Task: estimate the MACE-MPA-0 (machine-learned potential) result for Ti2GaAl in P4/mmm, tetragonal (+0.75% equibiaxial strain in (001)) (remark: without LO-TO splitting).
Answer: maximum zone-center phonon frequency (no LO-TO splitting) 286 1/cm

Q: What does DFT-r2SCAN give for In2GaAlSb4 in Pmm2, orthorhombic?
A: The directionally averaged hole effective mass (harmonic mean) is 0.074 m₀.

Q: What does DFT-PBEsol give for PtPdTe2Se2 in Pm, monoclinic (-1.2% uniaxial strain parallel to [010])?
A: The distance from Pd to its farthest first-shell neighbor is 2.674 Å and the average strain perpendicular to the loading direction is 0.424 %.

Q: What does DFT-PBEsol give for CrFe2Si in Fm-3m, cubic?
A: The net magnetization is 0.50 μB per atom.
Experiment gives it a saturation moment per atom of 0.525 μB (polycrystal, 5 K, SQUID magnetometry).

Task: estimate the DFT-PBE result for LaTaO4 in Cmmm, orthorhombic.
Answer: compression modulus 152 GPa

Q: What does HSE06@PBE give for Li2GeO3 in Cmc21, orthorhombic?
A: The calculated direct gap Eg,dir is 5.593 eV.
Measurements on Li2GeO3 (Cmc21) find an optical gap of 6.0 eV.

Task: estimate the MACE-MPA-0 (machine-learned potential) result for Cd5HgS3Te3 in P3m1 (-1% biaxial strain in the (11-20) plane).
Answer: E_strain 1.140 meV per atom and average in-plane stress (σxx + σyy)/2 (tensile > 0) -0.573 GPa

Q: What does DFT-r2SCAN give for spinel ZnCr2O4 (-2.4% equibiaxial strain in (001)) (remark: not the ground state)?
A: The largest on-site spin moment is 2.431 Bohr magnetons, the E_strain is 10.38 meV per atom and the average in-plane stress (σxx + σyy)/2 (tensile > 0) is -6.813 GPa.

Q: What does LAK give for Pb2SbCl in P4/mmm, tetragonal?
A: The electronic DOS in a window of about ±0.2 eV centered on the Fermi energy is 0.230 states/eV per atom.

Q: What does r2SCAN+D4 give for a sheet of Sb2Te3 (+4% uniaxial strain in its plane, at right angles to a shortest lattice vector)?
A: The electron band mass is 0.11 m₀.

Q: What does DFT (LDA) give for HfSi in P63/mmc (remark: doubtful)?
A: The electronic DOS in a window of about ±0.2 eV centered on the Fermi energy is 0.274 states/eV per atom and the average band velocity magnitude at EF is 5.048 10⁵ m/s.

Task: estimate the PBE+D3(BJ) result for PtS2 in P-3m1, trigonal (remark: without LO-TO splitting).
Answer: maximum zone-center phonon frequency (no LO-TO splitting) 331 1/cm
As measured, PtS2 (P-3m1) has a highest zone-centre phonon of 343 cm⁻¹ (film, Raman).

Q: What does DFT-HSE06 give for rock-salt GeSe in Fm-3m?
A: The calculated band gap Eg is 0.37 eV.
When GeSe (orthorhombic, Pnma) is measured, the band gap is 1.16 eV.

Task: estimate the DFT-PBEsol result for SnSi3 in P3m1, trigonal (+0.8% uniaxial strain parallel to [11-20]) (remark: doubtful: it includes the strain energy of another functional's geometry).
Answer: E_strain -0.199 meV per atom

Q: What does rev-vdW-DF2 give for PbGe3Se4 in Pm, monoclinic?
A: The mean atomic volume is 24.9 Å3/atom.

Task: estimate the PET-OMAD-S (machine-learned potential) result for gamma-CuBr (-1% uniaxial strain parallel to [111]).
Answer: mean atomic volume 21.7 Å3/atom
As measured, unstrained CuBr (F-43m) has a volume of 23.03 Å³/atom (diffraction).